Simulation summary

* Bi2Te3-type In2Te3: rev-vdW-DF2 V/N 30.8 Å³/atom [experimental value: In2Te3 (F-43m): volume = 35.18 Å³/atom (diffraction)]
* Co4Ga intermetallic (I4/m, No. 87): optB88-vdW+SOC density of electronic states g(E) within roughly 0.2 eV on either side of the Fermi level 1.378 states/eV per atom, maximum atom-resolved spin moment 1.261 Bohr magnetons, maximum on-site orbital magnetic moment (absolute value) 0.066 Bohr magnetons
* Ba2GaO3Br (P4/nmm, No. 129), at 9 GPa: vdW-DF2 calculated minimum direct band gap 2.208 eV
* barium scandium silver selenide (BaScAgSe3) (P21/m, No. 11), under biaxial strain of +0.8% in the (001) plane: DFT-PBEsol CBM effective mass 0.50 m₀
* magnesium cadmium zinc selenide (MgCd3Zn2Se6) (Cm, No. 8): DFT (r2SCAN) distance from magnesium to the closest atom in its first coordination shell 2.550 Å, largest Mg–ligand distance in the first coordination shell 2.625 Å
* Ti2RuNi2Pt5 intermetallic (P4/mmm, No. 123): r²SCAN+rVV10 net magnetic moment μ 0.28 μB per atom
* La3GeN (Pm-3m, No. 221): PBEsol+SOC calculated band gap Eg 0.00 eV
* antifluorite Rb2O (Fm-3m, No. 225): DFT (LDA) V/N 23.7 Å³/atom [experimental value: volume = 25.52 Å³/atom (diffraction)]
* lanthanum yttrium oxide (LaYO3) (R-3, No. 148): DD-r²SCANH calculated band gap Eg 6.38 eV
* magnesium tin oxide (Mg6SnO8) (Fm-3m, No. 225), under biaxial strain of -0.75% in the (001) plane: DFT-PBEsol E_strained − E_unstrained 1.081 meV per atom, mean biaxial stress (tension positive) -1.967 GPa
* Zr2MoCoIr2Si3 (Amm2, No. 38), using the Ti2MoCoIr2Si3 cell parameters: r²SCAN-L density of electronic states g(E) within roughly 0.2 eV on either side of the Fermi level 0.635 states/eV per atom
* RhGeS (P21/c), on the lattice of RhSnS: DFT-PBEsol threshold energy for strong absorption (10 per micrometer) 0.753 eV, reflectivity at 589 nm 53.08 %, RI at 589 nm 4.620, extinction coefficient κ (λ = 589 nm) 2.792, RI at 193 nm 1.253, extinction coefficient κ (λ = 193 nm) 1.816
* CaMgMo2N6 (P1): DFT (r2SCAN) mh* (harmonic average over directions) 1.161 m₀
* Ru12Al2Ga intermetallic (I4/m, No. 87): TM (remark: doubtful: it includes the strain energy of another functional's geometry) E_form -0.05 eV per atom
* Ba2ZnAl (Imm2): HSE12s+SOC calculated band gap Eg 0.00 eV
* NaAg2PS4 (I-42m, No. 121): DFT-PBEsol CBM effective mass 0.24 m₀